We ran hybrid DFT (HSE06) on Hf substituting for Ni in Ni2B (I4/mcm) (1 in 16) (remark: doubtful: it includes the strain energy of another functional's geometry) and found that its substitutional energy is -0.7 eV.
When a neutral vacant nitrogen site (site 2 of 4) in Hf4NbCN4 (R3m) (30-atom supercell) is calculated with DFT (r2SCAN), the near-Fermi-level density of states (DOS, window half-width ≈ 0.4 eV) is 0.312 states/eV per atom.
We ran DFT (LDA) on a (001)-oriented Sc3Se2S surface (Immm) (slab thickness = 17.1 Å) (remark: doubtful: it includes the strain energy of another functional's geometry) and found that its surface energy is 0.9 J m-2.
When a (110)-oriented double perovskite Ba2YMoO6 surface (slab thickness = 5.9 Å) is calculated with BEEF-vdW (remark: doubtful: it includes the strain energy of another functional's geometry), the surface energy is 1.2 J m-2.
When a neutral vacant palladium site in SrPd2ZnGa (I-4m2) (supercell size: 25 atoms, reference: pure elements) is calculated with DFT (LDA) (remark: doubtful: it includes the strain energy of another functional's geometry), the ΔEf is 1.7 eV.
When Ta substituting for Zr (8-fold site) in Zr5NiSb3 (P63/mcm) (1 in 20) is calculated with DFT (r2SCAN), the near-Fermi-level density of states (DOS, window half-width ≈ 0.4 eV) is 0.604 states/eV per atom.
We ran hybrid DFT (HSE06) on zirconium at the aluminum position (6-fold site) in δ-Al3Ni2 (substituted fraction x = 1/18) and found that its substitutional energy is 1.5 eV.
When Nb3Cr (Fm-3m) is calculated with r2SCAN+SOC, the near-Fermi-level density of states (DOS, window half-width ≈ 0.4 eV) is 1.244 states/eV per atom.
We ran r2SCAN+D3(BJ) on InGeS3 (C2/m) and found that its enthalpy of formation is -0.6 eV/atom.
When tellurium at the antimony position in ordered AlAs0.5Sb0.5 (R-3m) (substituted fraction x = 1/13) is calculated with r2SCAN+SOC (remark: doubtful: it includes the strain energy of another functional's geometry), the substitutional energy is -0.6 eV.
We ran mBEEF on a (001)-oriented Pd4P surface (I41/a) (slab thickness = 8.3 Å) (remark: doubtful: it includes the strain energy of another functional's geometry) and found that its surface energy is 1.3 J m-2.
When Ga3PAsSb (P21) is calculated with hybrid DFT (HSE06), the computed largest eigenvalue gap in the neighborhood of the Fermi level is 1.030 eV and the computed energy of the lowest unoccupied state relative to the highest occupied state is 1.030 eV.
We ran DFT (r2SCAN) on Nb3Ni (Pm-3n) and found that its Poisson's ratio from the Hill-averaged bulk and shear moduli is 0.308, its longitudinal sound velocity vl (polycrystalline) is 5.944 km/s, its S-wave velocity of the polycrystalline material is 3.132 km/s and its elastic Debye temperature θD is 411.3 K.
We ran DFT (r2SCAN) on Co3Ni3Cu4 (P3m1) and found that its lattice parameter a is 2.481 Å and its cell length c is 20.47 Å.
We ran DFT (r2SCAN) on fluorine at the oxygen position (site 2 of 2) in TaV2MoO6 (P1) (substituted fraction x = 1/18) (remark: doubtful) and found that its net spin magnetic moment per cell is 8 Bohr magnetons and its maximum local spin moment is 2.110 Bohr magnetons.
When Hf2VGe2 (P4/mbm) is calculated with optB88-vdW (remark: doubtful: it includes the strain energy of another functional's geometry), the enthalpy of formation is -0.5 eV/atom.
We ran TM on a slab model of the (100) surface of YbRu2Si2 (thickness ≈ 8 Å) and found that its electron work function is 4.4 eV.
When Ni12AlSi3 (P4/mmm) is calculated with DFT-PBEsol, the K0 is 231 GPa.
Experimentally, undoped Cu2ZnGeSe4 (I-4) has a band gap of 1.38 eV (powder, diffuse reflectance). We ran hybrid DFT (HSE06) on cobalt at the germanium position in stannite-type CZGSe (substituted fraction x = 1/4) (remark: doubtful: the moment doesn't fit the electron count, so bands are partly filled on this k-mesh) and found that its computed largest eigenvalue gap in the neighborhood of the Fermi level is 0.649 eV, its computed energy of the lowest unoccupied state relative to the highest occupied state is 0.000 eV, its net spin magnetic moment per cell is 2.75 Bohr magnetons and its maximum local spin moment is 2.411 Bohr magnetons.
We ran r2SCAN+rVV10 on V6CrOsRu4 (Immm) and found that its cell volume per atom is 13 Å^3/atom.
When A15 Nb3Ir is calculated with HSE12, the near-Fermi-level density of states (DOS, window half-width ≈ 0.4 eV) is 0.430 states/eV per atom.
When InGa5BAs7 (R3m) is calculated with DFT (LDA), the computed energy of the lowest unoccupied state relative to the highest occupied state is 0.000 eV.
We ran SCAN+rVV10 on a (100)-oriented Zr2IrPtSi2 surface (Pmn21) (slab thickness = 5.8 Å) (remark: doubtful: it includes the strain energy of another functional's geometry) and found that its surface energy is 2.8 J m-2.
When a (101)-oriented ThCr2Si2-type BaRu2As2 surface (slab thickness = 3.9 Å) is calculated with DFT (r2SCAN), the surface energy is 1.3 J m-2.
When a (110)-oriented SrMg2Y surface (P4/mmm) (slab thickness = 5.6 Å) is calculated with DFT-PBEsol, the electron work function is 2.8 eV.
When a (100)-oriented Sr3Ga4 surface (Immm) (slab thickness = 4.3 Å) is calculated with DFT (r2SCAN), the ⟨dNN⟩ is 2.736 Å, the film thickness (nucleus to nucleus) is 2.338 Å and the shortest interatomic distance is 2.355 Å.
When Te substituting for P (site 1 of 3) in Ca2Ir3RhP4 (C222) (1 in 12) is calculated with DFT (r2SCAN), the lattice parameter a is 5.897 Å, the b-axis length is 5.900 Å, the cell length c is 9.544 Å, the mean dopant-site bond length (CN = 4) is 2.514 Å and the relative change in mean atomic volume is 2.876 %.
We ran DFT (r2SCAN) on a neutral Hf-on-V antisite in HfTaV2Ge2 (P4mm) (24-atom cell) and found that its average outward displacement of the defect's nearest neighbors is 0.078 Å and its maximum displacement of a host atom from its unrelaxed position is 0.098 Å.
When a neutral Ir interstitial in Ca3Ir2Ga (R-3c) (24-atom cell) is calculated with DFT (r2SCAN), the maximum displacement of a host atom from its unrelaxed position is 0.456 Å.
When In2Ga3N5 (alloy, P63mc) is measured, the band gap is 2.05 eV (film, optical transmission). When In2Ga3N5 (I-4m2) is calculated with DFT (LDA), the computed largest eigenvalue gap in the neighborhood of the Fermi level is 0.519 eV and the computed energy of the lowest unoccupied state relative to the highest occupied state is 0.519 eV.
When a neutral silicon antisite on the zinc site (site 3 of 3) in ordered SrZn2Ge0.5Si1.5 (P-4m2) (supercell size: 30 atoms, reference: pure elements) is calculated with DFT-PBEsol, the ΔEf is 0.6 eV.
We ran r2SCAN+SOC on a neutral vacant silver site in LaAg2Al3 (P6/mmm) (supercell size: 36 atoms, reference: pure elements) (remark: doubtful: it includes the strain energy of another functional's geometry) and found that its ΔEf is 0.7 eV.